First-principles data

Formula & Symmetry & Case & Functional & Remark & Result \\
\hline
V5Au & P-3c1 & - & r2SCAN meta-GGA & - & shear modulus μ 91 GPa; elastic modulus (E) 230 GPa \\
Na$_{2}$ZnAlF$_{7}$ & #74 & - & r2SCAN+U, scaled to measurement & - & photoluminescence (PL) emission energy of divalent manganese from r2SCAN with a Hubbard U correction 2.04 eV \\
YPS & #62 & - & r2SCAN+rVV10 & - & compression modulus 89 GPa \\
SrZrSi$_{2}$O$_{7}$ & #14 & (1 0 0)-oriented surface & r2SCAN meta-GGA & - & ionization potential (IP) 6.77 eV \\
Nb$_{8}$Rh$_{23}$Ag & #123 & - & r2SCAN meta-GGA & - & net magnetic moment μ 0.00 μB per atom \\
Zr3Hg & Pm-3n & (310) surface & r2SCAN meta-GGA & - & surface energy per unit area 1.90 J m⁻² \\
Sr$_{2}$Pb$_{3}$O$_{8}$ & #12 & - & DD-RSH-CAM & - & computed band gap energy E$_{g}$ from DD-RSH-CAM 3.68 eV \\
V$_{4}$GaC$_{3}$ & #194 & pH: 7 & a Pourbaix diagram (r2SCAN, with tabulated energies of ions and oxides) & - & Gibbs free energy relative to the stable Pourbaix phases at 0 V and pH 7 0.89 eV atom⁻¹; dissolved plus gaseous atom fraction on an O- and H-free basis (pH = 7, E = 0 V) 38 %; Pilling–Bedworth ratio for the O-containing solids formed at pH 7 and 0 V 1.5 \\
Ra$_{3}$Bi$_{2}$O$_{8}$ & #166 & - & r2SCAN meta-GGA & - & shear modulus μ 24 GPa; elastic modulus (E) 63 GPa \\
KDyTe₂ & R3̄m & - & optB86b-vdW & - & average volume per atom 34.8 Å^3/atom \\
Ag$_{3}$Sn$_{3}$Ge$_{2}$P$_{6}$ & #217 & - & r2SCAN meta-GGA & - & ρ$_{calc}$ 5.37 g/cm³; energy above the convex hull of competing phases 57 meV per atom; atomisation energy per atom 3.33 eV atom⁻¹ \\
Heusler ScPd$_{2}$Sn & - & (1 1 0)-oriented surface & r2SCAN meta-GGA & - & surface energy per unit area 1.21 J m⁻² \\
V$_{2}$Mn$_{3}$Ga & #65 & - & r2SCAN meta-GGA & - & shear modulus μ 77 GPa; elastic modulus (E) 181 GPa \\
RbC4O3N2H4I & P21/c & - & r2SCAN, with faces that a learned potential relaxed and DFT didn't & - & E$_{f}$ (5 nm NP, from slabs relaxed by MLIP, not DFT) -0.709 eV atom⁻¹ \\
Li$_{3}$W$_{4}$O$_{4}$(PO$_{4}$)$_{5}$ & #9 & - & r2SCAN+U & the magnetic order is undecided & largest local moment 0.35 Bohr magnetons; μ$_{0M}$ 0.10 T; energy gain of the FM state over the most stable alternative spin configuration 0.0 meV per magnetic atom \\
Zr$_{3}$TeCl$_{7}$ & #164 & - & r2SCAN+rVV10 & the magnetic order is undecided & largest local moment 0.50 Bohr magnetons; μ$_{0M}$ 0.12 T; energy gain of the FM state over the most stable alternative spin configuration 0.0 meV per magnetic atom \\
Gd$_{2}$Ni$_{2}$In & #65 & - & r2SCAN meta-GGA & - & E$_{form}$ -0.48 eV atom⁻¹ \\
Rh$_{2}$CuZn$_{3}$ & #65 & - & r2SCAN meta-GGA & - & net magnetic moment μ 0.00 μB per atom \\
YRu$_{2}$B$_{2}$ & #70 & (1 1 1)-oriented surface & RPBE & on (111), O next to Y, H to Ru & E$_{ads}$(dissociated H$_{2}$O, adjacent fragments, RPBE) -1.51 eV \\
Ruddlesden–Popper Sr$_{4}$V$_{3}$O$_{10}$ & - & - & a learned potential, on slabs that it relaxed and DFT didn't & - & Wulff-averaged surface energy from slabs optimized by a machine learning interatomic potential without DFT relaxation 1.064 J m⁻²; Wulff area fraction of the main facet family from slabs relaxed with a machine-learning potential but not with DFT 40 %; flatness of the Wulff construction from slabs optimized with a machine-learned interatomic potential and not with DFT 1.3; Wulff shape elongation (MLIP-relaxed slabs, no DFT relaxation) 1; Wulff particle sphericity Ψ (surface slabs relaxed by a machine-learning force field, not DFT) 0.88 \\
YMnCo$_{3}$B & #191 & - & r2SCAN meta-GGA & - & ρ$_{calc}$ 7.09 g/cm³; energy above the convex hull of competing phases 57 meV per atom; atomisation energy per atom 4.88 eV atom⁻¹; DOS at the Fermi level 0.61 per eV per atom \\
Tl$_{3}$ScSe$_{3}$ & #11 & (1 0 2)-oriented surface & r2SCAN meta-GGA & - & surface energy per unit area 0.14 J m⁻² \\
A15 Mo3Si & Pm-3n & (321) surface & r2SCAN+rVV10 & - & surface energy per unit area 3.28 J m⁻² \\
Si$_{2}$S & #63 & - & r2SCAN+D4 & - & energy barrier for interlayer sliding 4.06 meV/Å²; interlayer slip barrier (harder-to-shear interface if there are two) 4.06 meV/Å² \\